First-principles data

| Crystal | Space group | observed | Method | Average volume per atom [A^3/atom] |
|---|---|---|---|---|
| La$_2$C$_3$N$_6$ | C2/m | - | r2SCAN+rVV10 | 14.8 |
| Ni$_7$Hf$_3$Si$_4$ | C2/m | - | r2SCAN | 13.0 |
| Os3Rh | P-6m2 | - | r2SCAN | 14.0 |
| Mo2IrB2 | Pnnm | volume 11.20 Å³/atom (diffraction) | revTPSS | 11.1 |
| Ca2LaIr | Cmcm | - | r2SCAN+rVV10 | 31.0 |
| Pb$_{23}$CaO$_{24}$ | Amm2 | - | HSE06+D3 | 19.0 |
| Re$_3$Se$_4$Br | P2$_1$/c | volume 24.55 Å³/atom (diffraction) | r2SCAN+rVV10 | 24.9 |
| Ni$_2$La$_2$Ge | Immm | - | r2SCAN | 20.2 |
| Co$_2$CrTi$_3$ | Cmmm | - | r2SCAN+rVV10 | 13.4 |
| Tb3OsSi3 | C2/m | - | r2SCAN | 20.4 |
| NaB$_6$ | Pm-3m | - | PBEsol | 10.2 |
| Sn$_2$CuBa | Cmcm | - | r2SCAN | 27.4 |